Computed values

DFT (PBE) gives RuCS (space group No. 31) ((100) biaxial strain, ε = -3.6%) a density of states within about 0.2 eV of the Fermi energy of 0.312 states/eV per atom, a strain energy of 53.34 meV atom⁻¹ and an average in-plane normal stress (+ tensile, − compressive) of -20.26 GPa. DFT-LDA predicts that H3AlO3 (space group P212121) (+2% biaxial strain in the (001) plane) has a theoretical bandgap of 5.37 eV. vdW-DF gives MgRuP2 (space group No. 160) a Fermi-surface average of vF of 3.079 10⁵ m/s. r2SCAN meta-GGA gives cubic SrTiO3 (space group Pm-3m) (-4.5% uniaxial strain along [111]) a strain energy of 24.75 meV atom⁻¹ and a σ_uniaxial (tensile > 0) of -14.62 GPa. r2SCAN meta-GGA predicts that AgAlSeS (space group I212121) has a calculated density of 4.484 g/cm^3, a nearest-neighbor distance averaged over all atoms of 2.370 Å, a unit-cell edge length a of 5.757 Å, a length of lattice vector b of 5.953 Å, a lattice parameter c of 10.63 Å and a ⟨d⟩ from the Al site to its 4 NNs of 2.325 Å. DFT (PBE) gives KLaHf2O6 (space group No. 123) (remark: doubtful) a harmonic mean of the directional hole effective masses of 1.549 m0. PBE0@PBE gives a sheet of SnGeHf2O6 (+0.5% biaxial strain in its plane) (remark: doubtful) an ionisation energy of 6.97 eV. DFT (PBE) predicts that HfSnO4 (space group P-4m2) has a calculated density of 8.564 g/cm^3, a nearest-neighbor distance averaged over all atoms of 2.047 Å, a unit-cell edge length a of 3.593 Å, a lattice parameter c of 5.424 Å and a ⟨d⟩ from the Sn site to its 4 NNs of 2.056 Å. DFT (PBE) gives a two-dimensional crystal of molybdenum disulfide (MoS2) (uniaxially strained in-plane by +1.5%, normal to a shortest lattice vector, remaining dimensions unchanged) an ionisation energy of 5.87 eV. DFT-LDA predicts that MoSSe (space group P-6m2) (-2.25% biaxial strain in the (0001) plane) (remark: doubtful) has a harmonic mean of the directional hole effective masses of 0.990 m0. r2SCAN meta-GGA predicts that Ru2AsS (space group No. 25) has a formation energy of -0.03 eV per atom. DFT (PBE) gives Ba2HfPbO6 (space group P4/mmm) (+1.5% uniaxial strain along [100]) a strain energy of 2.200 meV atom⁻¹ and a σ_uniaxial (tensile > 0) of 3.099 GPa. DFT (PBE) predicts that TaNbRu5Pt (space group Pmm2) has a density of states within about 0.2 eV of the Fermi energy of 0.962 states/eV per atom. DFT (PBEsol) gives a two-dimensional crystal of HfPtSe4 a lowest ω_opt(Γ) (< 0 if imaginary) of -92.78 cm-1. DFT (PBE) gives Rb6Cl5Br (space group No. 65) (remark: doubtful) a harmonic mean of the directional hole effective masses of 1.460 m0. DFT (PBEsol) gives GeSiO4 (space group P21/c) a theoretical bandgap of 2.59 eV. DFT (PBE) gives RuCoNiAl6 (space group No. 156) (same cell size and shape as RuCoNiSi6) a density of states within about 0.2 eV of the Fermi energy of 0.449 states/eV per atom. In experiments on unstrained Si (cubic, Fd-3m), the band gap is 1.11 eV. PW91 predicts that Si (space group I-43m) (+1.2% uniaxial strain along [001]) has a theoretical bandgap of 1.37 eV. TPSS predicts that RbKNb2O6 (space group No. 123) (+1.6% uniaxial strain parallel to [001]) (remark: doubtful) has a harmonic mean of the directional hole effective masses of 1.450 m0. When Mn2O3 (Ia-3) is measured, a = 9.411 Å (bixbyite, cubic) and the density is 4.81 g/cm³ (given as specific gravity). DFT (PBEsol) gives manganese(III) oxide (Mn2O3) (space group No. 206) a unit-cell edge length a of 9.382 Å, a calculated density of 5.080 g/cm^3 and a nearest-neighbor distance averaged over all atoms of 1.917 Å. r2SCAN meta-GGA gives Cd6SSe5 (space group No. 8) a formation energy of -0.76 eV per atom. r²SCANh gives SrLi4CTe (space group No. 160) a theoretical bandgap of 0.57 eV. Experiment gives LiNbO3 (R-3) a highest zone-centre phonon of 738 cm⁻¹ (powder, Raman scattering). DFT (PBEsol) predicts that lithium niobate (LiNbO3) (space group No. 38) (remark: without LO-TO splitting) has a highest Γ-point phonon frequency of 710 cm-1. DFT (PBE) gives indium (In) (space group No. 191) (remark: without LO-TO splitting) a highest Γ-point phonon frequency of 93 cm-1. DFT (PBE) predicts that CuIr (space group P-6m2) has a lowest ω_opt(Γ) (< 0 if imaginary) of 93.23 cm-1. rVV10 gives V3S4Se2 (space group No. 164) (same cell size and shape as Sn3S4Se2) a nearest-neighbor distance averaged over all atoms of 2.508 Å and a ⟨d⟩ from the V site to its 6 NNs of 2.536 Å. r2SCAN meta-GGA predicts that B2 nickel monoaluminide (space group No. 221) has a density of states within about 0.2 eV of the Fermi energy of 0.396 states/eV per atom and a Fermi-surface average of vF of 7.627 10⁵ m/s. PET-OMat-S (machine-learned potential) gives Fe3PdNi2 (space group No. 12) a K0 of 157 GPa. LDA+U gives CuMnO2 (space group No. 2) (at a pressure of 2.5 GPa) a magnetization M of 0.00 μB/atom. r2SCAN meta-GGA predicts that AlB2-type niobium diboride has a single-crystal elastic constant C13 of 195.4 GPa, a single-crystal elastic constant C33 of 432.3 GPa, a single-crystal elastic constant C44 of 211.8 GPa, an isotropic Poisson ratio (VRH) of 0.222, a polycrystalline longitudinal sound velocity of 9.130 km s⁻¹ and a transverse wave speed cT in a polycrystalline solid of 5.461 km s⁻¹. DFT (PBE) gives La2YLuO6 (space group No. 156) (+0.5% uniaxial strain parallel to [11-20]) (remark: doubtful) an effective mass of electrons of 1.65 m0. PET-OMat-S (machine-learned potential) gives PdNiSi2 (space group Pmn21) (remark: without LO-TO splitting) a highest Γ-point phonon frequency of 415 cm-1.